DFT results

B₅AlN₅P [P3m1] | MACE-MPA-0 (machine-learned potential) | shear modulus (Hill average): 158.3 GPa | Young's modulus (Hill average): 399.1 GPa | elastic constant C11: 439.5 GPa | elastic constant C12: 160.3 GPa | elastic constant C13: 148.6 GPa | elastic constant C33: 767.9 GPa
GaBP₂ [P4̄m2] | DFT-PBEsol | shear modulus (Hill average): 83.70 GPa | Young's modulus (Hill average): 202.8 GPa | elastic constant C11: 233.2 GPa | elastic constant C12: 35.30 GPa | elastic constant C13: 72.72 GPa
phosphorus trichloride [P6₃] | DFT (LDA) | shear modulus (Hill average): 9.93 GPa | Young's modulus (Hill average): 26.29 GPa | elastic constant C11: 36.55 GPa | elastic constant C12: 17.52 GPa | elastic constant C13: 21.69 GPa
CuAu-ordered GaAs₀.₅Sb₀.₅ [P4̄m2] | DFT-PBEsol (remark: doubtful) | shear modulus (Hill average): 32.11 GPa | Young's modulus (Hill average): 81.59 GPa | elastic constant C11: 102.0 GPa | elastic constant C12: 32.81 GPa | elastic constant C13: 42.27 GPa | elastic constant C33: 94.18 GPa
KLaRu₂O₆ [Amm2] | MACE-MPA-0 (machine-learned potential) | shear modulus (Hill average): 61.75 GPa | Young's modulus (Hill average): 161.9 GPa | Poisson's ratio (Hill average): 0.311 | longitudinal speed of sound in a polycrystal: 6.007 km/s | transverse speed of sound in a polycrystal: 3.144 km/s | elastic Debye temperature: 449.3 K
rock-salt lanthanum nitride | DFT (r2SCAN) | shear modulus (Hill average): 71.73 GPa | Young's modulus (Hill average): 183.4 GPa | elastic constant C11: 227.4 GPa | elastic constant C12: 93.46 GPa | elastic constant C44: 75.10 GPa | Poisson's ratio (Hill average): 0.279
NbSi4C5 [Imm2] | MACE-MPA-0 (machine-learned potential) | shear modulus (Hill average): 112.4 GPa | Young's modulus (Hill average): 282.8 GPa
wurtzite cadmium sulfide | DFT-PBEsol | shear modulus (Hill average): 17.32 GPa | Young's modulus (Hill average): 47.51 GPa | elastic constant C11: 86.06 GPa | elastic constant C12: 52.73 GPa | elastic constant C13: 45.41 GPa [experimental value: shear modulus 15 GPa (hexagonal, 293 K, polycrystal average from single-crystal data), Young's modulus 45 GPa, C11 83.1 GPa (greenockite, single crystal, 298 K, constant electric field), C12 54 GPa, C13 46.2 GPa (hexagonal, single crystal, constant electric field)]
LuAl₂GaO₆ [R3] | SevenNet-l3i5 (machine-learned potential) | shear modulus (Hill average): 86.38 GPa | Young's modulus (Hill average): 224.0 GPa | elastic constant C11: 339.4 GPa | elastic constant C12: 153.2 GPa | elastic constant C13: 99.75 GPa | elastic constant C33: 285.4 GPa
ordered TiPtGe₀.₅Si₀.₅ [R3m] | MACE-MPA-0 (machine-learned potential) | shear modulus (Hill average): 57.37 GPa | Young's modulus (Hill average): 154.6 GPa | elastic constant C11: 248.9 GPa | elastic constant C12: 131.6 GPa | elastic constant C13: 124.2 GPa | elastic constant C33: 259.6 GPa
Zn3SeTe2 [P3m1] | PET-OMat-S+D3(BJ) (machine-learned potential) | shear modulus (Hill average): 22.58 GPa | Young's modulus (Hill average): 59.20 GPa | elastic constant C11: 88.51 GPa | elastic constant C12: 37.56 GPa | elastic constant C13: 30.14 GPa | elastic constant C33: 96.61 GPa
cubic K2ReBr6 [Fm-3m] | DFT (r2SCAN) (remark: not the ground state) | shear modulus (Hill average): 7.89 GPa | Young's modulus (Hill average): 20.21 GPa | elastic constant C11: 22.90 GPa | elastic constant C12: 11.67 GPa | elastic constant C44: 9.90 GPa | largest spin moment on one atom: 2.516 μB
lanthanum hexaboride [Pm3̄m] | MACE-MPA-0 (machine-learned potential) | shear modulus (Hill average): 104.3 GPa | Young's modulus (Hill average): 267.0 GPa | elastic constant C11: 417.9 GPa | elastic constant C12: 94.18 GPa | elastic constant C44: 77.16 GPa [experimental value: Young's modulus 478.56 GPa (293 K), C11 453.3 GPa (single crystal, 300 K, sound velocity), C12 18 GPa (single crystal, 200 K, ultrasonic), C44 84 GPa (single crystal, 200 K, ultrasonic)]
Li₂PbIn [P4/mmm] | PET-OMAD-S (machine-learned potential) | shear modulus (Hill average): 16.35 GPa | Young's modulus (Hill average): 42.18 GPa | elastic constant C11: 59.27 GPa | elastic constant C12: 14.10 GPa | elastic constant C13: 24.31 GPa | elastic constant C33: 57.33 GPa
ordered Al₀.₂₅Ga₀.₇₅Sb₀.₂₅P₀.₇₅ [R3m] | GFN1-xTB (tight binding) | shear modulus (Hill average): 31.32 GPa | Young's modulus (Hill average): 81.44 GPa | elastic constant C11: 114.2 GPa | elastic constant C12: 46.70 GPa | elastic constant C13: 42.49 GPa | elastic constant C33: 118.9 GPa
Co₇Pd₃ [P3m1] | MEAM (force field) | shear modulus (Hill average): 94.57 GPa | Young's modulus (Hill average): 249.9 GPa | elastic constant C11: 332.3 GPa | elastic constant C12: 167.7 GPa | elastic constant C13: 173.2 GPa | elastic constant C33: 420.9 GPa
NbRu₃O₈ [Cmmm] | GFN1-xTB (tight binding) | shear modulus (Hill average): 62.69 GPa | Young's modulus (Hill average): 165.0 GPa
Al₃PAsSb [P3m1] | PET-OMat-S (machine-learned potential) | shear modulus (Hill average): 35.82 GPa | Young's modulus (Hill average): 90.29 GPa | elastic constant C11: 114.0 GPa | elastic constant C12: 37.39 GPa | elastic constant C13: 32.71 GPa | elastic constant C33: 132.3 GPa
tetragonal molybdenum disilicide | PET-MAD-S 1.6 (machine-learned potential) | shear modulus (Hill average): 182.7 GPa | Young's modulus (Hill average): 413.5 GPa | energy relative to the P6222 structure: -32.03 meV/atom [experimental value: shear modulus 191 GPa, Young's modulus 407 GPa (ceramic, 5% porosity)]
YGaN2 [P3m1] | PET-MAD-S 1.6 (machine-learned potential) | shear modulus (Hill average): 39.98 GPa | Young's modulus (Hill average): 108.7 GPa | elastic constant C11: 187.5 GPa | elastic constant C12: 90.32 GPa | elastic constant C13: 106.2 GPa | elastic constant C33: 179.2 GPa
ZrWAl₆ [C2/m] | SevenNet-l3i5 (machine-learned potential) | shear modulus (Hill average): 37.23 GPa | Young's modulus (Hill average): 101.8 GPa | Poisson's ratio (Hill average): 0.367 | longitudinal speed of sound in a polycrystal: 5.631 km/s | transverse speed of sound in a polycrystal: 2.577 km/s | elastic Debye temperature: 341.9 K
SnSi₂Ge₃ [Imm2] | GFN1-xTB (tight binding) | shear modulus (Hill average): 33.68 GPa | Young's modulus (Hill average): 87.86 GPa | Poisson's ratio (Hill average): 0.304 | Vickers hardness (empirical estimate): 5.086 GPa | longitudinal speed of sound in a polycrystal: 5.187 km/s | transverse speed of sound in a polycrystal: 2.751 km/s
ordered Si₀.₅Ge₀.₅ [P6̄m2] | DFT-PBEsol | shear modulus (Hill average): 56.18 GPa | Young's modulus (Hill average): 137.0 GPa | elastic constant C11: 167.5 GPa | elastic constant C12: 45.65 GPa | elastic constant C13: 29.40 GPa
Pb2TiNbO6 [P4/mmm] | SevenNet-0 (machine-learned potential) | shear modulus (Hill average): 69.62 GPa | Young's modulus (Hill average): 183.4 GPa | elastic constant C11: 256.4 GPa | elastic constant C12: 135.0 GPa | elastic constant C13: 109.3 GPa | elastic constant C33: 285.0 GPa
CrPbO₄ [Cmmm] | MACE-MPA-0 (machine-learned potential) | shear modulus (Hill average): 48.73 GPa | Young's modulus (Hill average): 131.5 GPa
Fe₁₃Mn₃ [P4/mmm] | PET-OMat-S (machine-learned potential) | shear modulus (Hill average): 82.66 GPa | Young's modulus (Hill average): 209.6 GPa | elastic constant C11: 224.9 GPa | elastic constant C12: 114.5 GPa | elastic constant C13: 113.7 GPa | elastic constant C33: 220.8 GPa
NiSnSe [P2₁3] | MACE-MPA-0 (machine-learned potential) | shear modulus (Hill average): 37.82 GPa | Young's modulus (Hill average): 99.40 GPa | elastic constant C11: 140.7 GPa | elastic constant C12: 63.33 GPa | elastic constant C44: 37.27 GPa | Poisson's ratio (Hill average): 0.314
C15 LaPt2 [Fd-3m] | PET-MAD-S 1.6 (machine-learned potential) | shear modulus (Hill average): 39.26 GPa | Young's modulus (Hill average): 106.9 GPa | elastic constant C11: 162.2 GPa | elastic constant C12: 111.2 GPa | elastic constant C44: 52.38 GPa | Poisson's ratio (Hill average): 0.361
SnGe [F-43m] | GFN1-xTB (tight binding) | shear modulus (Hill average): 22.67 GPa | Young's modulus (Hill average): 60.93 GPa | energy relative to the wurtzite structure: -18.58 meV/atom | Poisson's ratio (Hill average): 0.344 | Vickers hardness (empirical estimate): 3.423 GPa | longitudinal speed of sound in a polycrystal: 4.117 km/s
BiSbTe3 [R3m] | DFT (LDA) | shear modulus (Hill average): 25.80 GPa | Young's modulus (Hill average): 64.20 GPa | elastic constant C11: 83.49 GPa | elastic constant C12: 21.40 GPa | elastic constant C13: 29.57 GPa | elastic constant C33: 53.67 GPa
RhAuGe₂ [Pmn2₁] | PET-OMAD-S (machine-learned potential) | shear modulus (Hill average): 44.67 GPa | Young's modulus (Hill average): 121.3 GPa
silicon-III | PW91 (remark: doubtful) | shear modulus (Hill average): 63.83 GPa | Young's modulus (Hill average): 152.5 GPa | Poisson's ratio (Hill average): 0.194 | Vickers hardness (empirical estimate): 9.638 GPa | longitudinal speed of sound in a polycrystal: 8.179 km/s | transverse speed of sound in a polycrystal: 5.037 km/s [experimental value: Si (Fd-3m): shear modulus 64 GPa (300 K), Young's modulus 160 GPa (300 K, nominal value), microindentation hardness 1150 kgf/mm², longitudinal speed of sound 9101 m/s, transverse speed of sound 5.84 km/s (approximate); Si (phase not stated): Poisson's ratio 0.22 (isotropic average)]